{"compound": "B2Al3P3Sb2", "space_group": "R3m", "method": "HSE06 hybrid DFT", "atomic volume [Å³ per atom]": 19.8}
{"compound": "Pd₃Pt", "space_group": "I4/mmm", "method": "DFT-LDA", "atomic volume [Å³ per atom]": 14.3}
{"compound": "Ru₄Zn₂SnGe", "space_group": "P4/mmm", "method": "r2SCAN meta-GGA", "atomic volume [Å³ per atom]": 14.1}
{"compound": "MnP-type nickel monosilicide", "system": "uniaxial [010] strain of +2.25%", "method": "HSE06 hybrid DFT", "atomic volume [Å³ per atom]": 11.9, "measured": "unstrained NiSi (Pnma): volume 12.09 Å³/atom (diffraction)"}
{"compound": "Pb3Sn3S2Se4", "space_group": "P-3m1", "system": "+2.25% uniaxial strain along [1-100]", "method": "SG4", "atomic volume [Å³ per atom]": 26.3}
{"compound": "Nb₄CN₃", "space_group": "Pm", "method": "TM", "atomic volume [Å³ per atom]": 11.9}
{"compound": "TiPt2S2Se4", "space_group": "P3m1", "method": "rVV10", "atomic volume [Å³ per atom]": 21.6}
{"compound": "SrNi₂Al₉", "space_group": "P6/mmm", "method": "r2SCAN meta-GGA", "atomic volume [Å³ per atom]": 17.5}